DFT results

Crystal  Space group  System  Theory  Remark  Result  experiment
ordered PbSe₀.₅Te₀.₅  R-3m  -1% biaxial strain in the (0001) plane  PBEsol0  -  theoretical smallest direct gap 1.495 eV  unstrained PbSe0.5Te0.5 (alloy, Fm-3m): band gap 0.3 eV (300 K, optical gap)
Cu5 In3 O4  Pm  -  DFT (PBEsol)  doubtful: the gap is so narrow that the bands may be crossed or inverted  theoretical band gap 0.08 eV  -
Fe7 Ni1  C2/m  +2% biaxial strain in the (001) plane  DFT-LDA  -  volume 10.7 Å³ per atom  -
N3 Nb1 Zr2  P-3m1  -  PET-OMat-S (machine-learned potential)  -  formation energy -1.53 eV per atom  -
Co6 Ge6 Ti1  P6/mmm  -2% biaxial strain in the (11-20) plane  DFT (PBE)  -  density of states within about 0.4 eV of the Fermi level 0.807 states/eV per atom; energy relative to the unstrained cell 12.14 meV/atom; mean in-plane stress, positive in tension -7.896 GPa  -
ordered Sc₀.₅Al₀.₅N  R-3m  +1.2% biaxial strain in the (10-10) plane  MACE-MPA-0 (machine-learned potential)  -  energy relative to the unstrained cell 3.929 meV/atom; mean in-plane stress, positive in tension 5.139 GPa  -
Nb1 W1  Cmmm  -  DFT-LDA  -  density of states within about 0.2 eV of the Fermi level 0.566 states/eV per atom; mean Fermi velocity 8.214 10⁵ m/s  -
ordered Sn₀.₂Si₀.₈C  P3m1  -3% uniaxial strain along [1-100]  GLLB-SC  -  hole mass (harmonic mean over directions) 0.577 m_e  -
Hf2Sn2TeS3Se4  -  sheet, +1% biaxial strain in its plane  DFT (PBEsol)  -  electron affinity 5.75 eV  -
Mn3 Pt1  Pm-3m  on the lattice of PtNi3  DFT (PBEsol)  -  density of states within about 0.2 eV of the Fermi level 1.210 states/eV per atom; spin polarisation near the Fermi level 15.79 %; shear modulus (Hill average) 190.3 GPa; Young's modulus (Hill average) 466.4 GPa; elastic constant C11 459.4 GPa; elastic constant C12 195.5 GPa  -
K1 Na2 S3  Amm2  -  SevenNet-l3i5 (machine-learned potential)  -  volume 25.9 Å³ per atom  -
pyrite-type MgTe2  Pa-3  -0.75% biaxial strain in the (111) plane  DFT (PBE)  -  energy relative to the unstrained cell 0.812 meV/atom; mean in-plane stress, positive in tension -0.583 GPa  -